{"compound": "Ba3ThSe7", "space_group": "No. 44", "method": "r2SCAN+D4", "a-axis length [Å]": 5.836, "b [Å]": 12.515, "lattice constant c [Å]": 9.563}
{"compound": "ZnWO4", "space_group": "No. 13", "method": "LDA", "K_0 [GPa]": 178, "experiment": "bulk modulus = 153 GPa (ultrasonic velocities)"}
{"compound": "cubic ScF3", "method": "PBE", "ε_s": 8.7}
{"compound": "cubic GaAs", "method": "r2SCAN", "calculated bandgap [eV]": 0.96, "experiment": "band gap = 1.42 eV (cubic, direct)"}
{"compound": "β-UO3", "method": "r2SCAN, corrected for spin-orbit coupling", "formation energy from the elements [eV/atom]": -3.20, "experiment": "formation enthalpy = -1220 kJ/mol (β)"}
{"compound": "Cs2AgSbCl6 double perovskite", "space_group": "Fm-3m", "method": "r2SCANh", "a-axis length [Å]": 10.703, "experiment": "a = 10.664 Å (213 K, diffraction)"}
{"compound": "FeGa3", "space_group": "No. 136", "method": "revPBE", "a-axis length [Å]": 6.305, "lattice constant c [Å]": 6.620, "experiment": "a = 6.266, c = 6.559 Å (Guinier X-ray powder diffraction)"}
{"compound": "szomolnokite (FeSO4·H2O)", "method": "RPBE", "a-axis length [Å]": 7.107, "b [Å]": 7.964, "lattice constant c [Å]": 7.941, "angle between the a and c axes [°]": 114.38, "experiment": "a = 7.086, b = 7.554, c = 7.78 Å (monoclinic kieserite type (alpha), single crystal, 293 K, C2/c setting, single-crystal XRD, on the paper's own axes)"}
{"compound": "In(OH)3", "space_group": "No. 148", "method": "r2SCAN0", "average volume per atom [Å³/atom]": 8.9}
{"compound": "TiCoSn", "space_group": "F-43m", "method": "r2SCANh", "average volume per atom [Å³/atom]": 17.6, "experiment": "volume = 18.08 Å³/atom (diffraction)"}
{"compound": "CoS2", "space_group": "Pa-3", "method": "optB86b-vdW", "a-axis length [Å]": 5.476, "experiment": "a = 5.536 Å (single crystal)"}
{"compound": "CaBi2", "space_group": "No. 63", "method": "revPBE+D3", "v_L [km/s]": 2.98, "shear sound velocity [km/s]": 1.66, "characteristic Debye temperature Θ [K]": 177, "experiment": "Debye temperature = 157 K (orthorhombic ZrSi2 type, single crystal, calorimetric, low-temperature specific heat in 500 Oe)"}
{"compound": "La4Cu6MnS10", "space_group": "No. 2", "system": "structure relaxed at the r²SCAN level", "method": "HSE06", "calculated bandgap [eV]": 2.49}
{"compound": "C40 TaSi2", "space_group": "No. 181", "method": "BLYP", "formation energy from the elements [eV/atom]": -0.14, "experiment": "formation enthalpy = -0.4118 eV/atom (hexagonal)"}
{"compound": "BaGa2Si2O8", "space_group": "No. 15", "method": "HSE06", "formation energy from the elements [eV/atom]": -2.67}
{"compound": "marokite (CaMn2O4)", "method": "revPBE+D3", "formation energy from the elements [eV/atom]": -2.11}
{"compound": "BaNd2ZnO5", "space_group": "I4/mcm", "method": "r2SCAN+D3", "optical dielectric constant": 4.45}
{"compound": "ilmenite FeTiO3", "space_group": "No. 148", "method": "revPBE", "calculated bandgap [eV]": 0.00}
{"compound": "ReB4", "space_group": "P63/mmc", "method": "revPBE", "K_0 [GPa]": 302}
{"compound": "HoN", "space_group": "No. 225", "method": "LDA", "average volume per atom [Å³/atom]": 13.6, "experiment": "volume = 14.47 Å³/atom (diffraction)"}
{"compound": "B2 TiFe", "method": "LDA", "formation energy from the elements [eV/atom]": -0.46, "experiment": "formation enthalpy = -45 kJ/mol (298 K, solution calorimetry in liquid Al)"}
{"compound": "MnWO4", "space_group": "No. 13", "system": "cell and ions relaxed in r2SCAN+U", "method": "GLLB-SC", "calculated bandgap [eV]": 4.07}
{"compound": "FeB-type LaSi", "space_group": "Pnma", "method": "vdW-DF3-opt2", "total magnetic moment per atom [μB per atom]": 0.00}
{"compound": "TaNi3", "space_group": "P21/m", "method": "optB88-vdW", "a-axis length [Å]": 4.538, "b [Å]": 5.118, "lattice constant c [Å]": 8.641, "angle between the a and c axes [°]": 100.77, "experiment": "a = 4.532, b = 5.125, c = 8.632 Å (quoted cell, on the paper's own axes)"}